Calculated properties

* YSAG (yttrium scandium aluminum garnet), temperature: 300: Boltzmann equation in r2SCAN r2SCAN direction-averaged lattice thermal conductivity κL at 300 K 6 W/mK, lowest directional κL at 300 K (r2SCAN, phonon BTE) 5.99 W/mK, anisotropy factor κ_lat(max)/κ_lat(min) at T = 300 K from the BTE with the r2SCAN meta-GGA 1.00, mean ratio of phonon line width to phonon frequency at 300 K (DFT-BTE, r2SCAN) 1.52 %, ratio of coherence conductivity κc to total lattice thermal conductivity κL at 300 K (BTE with the r2SCAN functional) 19.62 % [experimental value: thermal conductivity = 8.5 W/(m K) (garnet, 298 K, undoped)]
* Cu2Ta4O11 [C2/c, monoclinic], temperature: 300: r2SCAN+U r2SCAN+U Boltzmann-transport lattice thermal conductivity κl along the highest-κ direction at 300 K 2.96 W/mK, directionally averaged isotopically pure lattice thermal conductivity κ_lat at 300 K from the Boltzmann transport equation with r²SCAN+U 2.17 W/mK, four-phonon contribution to the total scattering rate of heat-carrying phonons at 300 K (BTE, r2SCAN+U) 15.0 %, r2SCAN+U BTE phonon MFP at 50% thermal conductivity accumulation at 300 K 4.5 nm, r2SCAN+U phonon thermal conductivity in the a direction at 300 K from Boltzmann transport theory 1.91 W/mK, r2SCAN+U phonon thermal conductivity in the b direction at 300 K from the Boltzmann transport equation 1.68 W/mK
* Mg5ZnSb4 [Pm]: DFT-r2SCAN magnetic moment 0.00 μB per atom
* FeAlN2 [Pna21, orthorhombic]: DFT-r2SCAN phonon mean free path at 50% cumulative lattice thermal conductivity at 300 K (BTE, r2SCAN) 406.7 nm, four-phonon scattering fraction for heat-carrying modes at 300 K from the Boltzmann transport equation with r2SCAN 3.1 %
* Rb4Au3Cl [Im-3m, cubic], carriers: holes: full matrix elements in PBEsol, on HSE06's bands mobility of holes computed using the full matrix elements 100 cm²/(V s)
* TaBP2O9 [P2/c, monoclinic], temperature: 300: DFT-r2SCAN maximum directional lattice thermal conductivity at 300 K from the Boltzmann transport equation with r2SCAN 21.44 W/mK, κL (avg., isotopically pure, 300 K, r2SCAN-BTE) 14.40 W/mK, four-phonon scattering fraction for heat-carrying modes at 300 K from the Boltzmann transport equation with r2SCAN 4.7 %, phonon mean free path at 50% cumulative lattice thermal conductivity at 300 K (BTE, r2SCAN) 56.2 nm, lattice thermal conductivity along the a axis at 300 K from the Boltzmann transport equation with r2SCAN 12.77 W/mK, κph(300 K) parallel to b from the Peierls–Boltzmann equation at the r²SCAN level 21.44 W/mK
* Bi2CuSbSe5 [Pnma, orthorhombic]: r2SCAN+rVV10 calculated band gap Eg 0.45 eV
* 1T-SnSe2 [P-3m1]: PBEsol, with HSE06's band energies share of electron resistivity from LA and TA phonon scattering (nearest 5%) 10 %, electron momentum scattering time 18 fs, mobility of electrons along the most favourable axis, calculated with full matrix elements 98 cm²/(V s), magnitude of the Seebeck coefficient at an electron concentration of 10¹⁸ cm⁻³ in that model 470 μV K⁻¹, electron density-of-states effective mass (HSE06) 1.28 m₀, basal-plane electron mobility 98 cm²/(V s)
* K2TeSe [P31m]: r2SCAN with independent particles and HSE06's gap variation of the optical absorption onset with polarisation 0.10 eV, ε∞ (IPA) 4.36, maximum theoretical power conversion efficiency (PCE) of a solar absorber layer 500 nm thick 2.8 %, linear absorption coefficient at a wavelength of 589 nm 0.14 per μm
* MgCrP2O7 [P-1, triclinic]: r2SCAN+U average volume per atom 11.0 A^3/atom
* 3R-WSe2 [R3m]: an optimally tuned hybrid (PBE-based) SR exact-exchange weight from optimal tuning 3.1 %, ⟨r²⟩ − ⟨r⟩² of the Wannier function used for tuning 4.38 Å²
* YNiBeB [Cmcm, orthorhombic]: DFT-r2SCAN magnetic moment 0.00 μB per atom
* CaGeN2 [P41212, tetragonal]: DFT-r2SCAN optical permittivity ε_opt 5.10, wavenumber of the lowest optical phonon at the Γ point 54 cm⁻¹, wavenumber of the highest vibrational mode at the Brillouin zone center with TO–LO splitting 829 cm⁻¹
* DyZnGa [P-6m2, hexagonal]: DFT-r2SCAN (remark: 4f moments left out) magnetic moment 0.00 μB per atom
* LaTiSbO6 [P312, trigonal], temperature: 300: r2SCAN+U r2SCAN+U Boltzmann-transport lattice thermal conductivity κl along the highest-κ direction at 300 K 5.49 W/mK, directionally averaged isotopically pure lattice thermal conductivity κ_lat at 300 K from the Boltzmann transport equation with r²SCAN+U 5.16 W/mK, four-phonon contribution to the total scattering rate of heat-carrying phonons at 300 K (BTE, r2SCAN+U) 4.3 %, r2SCAN+U BTE phonon MFP at 50% thermal conductivity accumulation at 300 K 16.8 nm, r2SCAN+U phonon thermal conductivity in the a direction at 300 K from Boltzmann transport theory 5.49 W/mK, r2SCAN+U phonon thermal conductivity in the b direction at 300 K from the Boltzmann transport equation 5.49 W/mK
* KBaTiNbO6 [Pm]: DFT-r2SCAN heat of formation -3.09 eV/atom
* Ti3N5 [P4/nmm]: DFT-r2SCAN highest Γ-point phonon frequency without LO–TO splitting 2288 cm⁻¹, minimum optical vibrational frequency 69 cm⁻¹, root mean square phonon frequency ω_rms 589 cm⁻¹
* Dy2Fe2Te [P63/mmc, hexagonal], double counting: fixed, bands: r2scan, kelvin: 600, wavelength: 5000: r2SCAN+DMFT at 600 K with no U on the anions and a fixed double counting (remark: 4f levels left out) band gap in the paramagnetic state (DMFT optics) 0.0 eV, DMFT reflectance at 5000 nm 82 %, DMFT absorption coefficient at 5000 nm 23.8 per μm, DMFT optical conductivity integrated up to 0.5 eV, normalized to the band-structure value 82 %, solar absorptance αs of a planar surface (DMFT) 53 %, DMFT luminous transmittance of a 10 nm thick metallic film 30 %
* LiTl2CrF6 [Fm-3m, cubic]: DFT-HSE06 heat of formation -2.58 eV/atom
* B1 lead sulfide: DFT-r2SCAN modulus of rigidity (G) 32 GPa, elastic modulus 81 GPa [experimental value: shear modulus = 31.9 GPa (295 K, Voigt-Reuss-Hill average of measured elastic constants), Young's modulus = 84 GPa (cubic, polycrystal, 293 K, isotropic average from single-crystal data)]
* Ga2Te [P42/ncm]: r2SCANh ε(0) 13.5
* HfNbONS2 [P21, monoclinic]: r2SCAN+rVV10 average volume per atom 14.7 A^3/atom
* ScGaTi2Ta2O12 [Cmm2], (010) surface: DFT-r2SCAN surface energy γ 0.85 J/m2
* Sr2AgCu2V3O12 [Fddd, orthorhombic]: r2SCAN+U theoretical density 4.92 g cm⁻³, ΔE vs. competing phases 35 meV/atom
* ScMg3Pt4 [Pmma, orthorhombic]: DFT-r2SCAN highest Γ-point phonon frequency without LO–TO splitting 368 cm⁻¹, minimum optical vibrational frequency 24 cm⁻¹, vibrational frequency of scandium moving in phase with its own copies 233 cm⁻¹
* NH4AlGeO4 [Pna21, orthorhombic]: DFT-r2SCAN splitting between the top two valence bands at the VBM 0.19 eV
* V2O5 (vanadium pentoxide) [P4/nmm, tetragonal]: r2SCAN+rVV10 modulus of rigidity (G) 34 GPa, elastic modulus 87 GPa
* ZnCoS2 [P-4m2], (201) surface: DFT-PBEsol (remark: may be polar) surface energy γ 0.72 J/m2
* CaTi4O8 [P-1]: r2SCAN+DMFT at 600 K with no U on the anions, paramagnetic, at long wavelengths n(ω→0) from DMFT 2.15
* ScTa4C4 [I4/m, tetragonal]: isotropic Eliashberg theory in r2SCAN Tc obtained from the isotropic Eliashberg equations with the r²SCAN functional 0.0 K
* ScCo4Cd [F-43m, cubic], double counting: fixed, bands: r2scan, kelvin: 600: r2SCAN+DMFT at 600 K with a fixed double counting relative change in ρ at one-tenth of the assumed scattering rate 49 %
* Y4BiPdTe3 [R3m]: r2SCAN+rVV10 heat of formation -1.30 eV/atom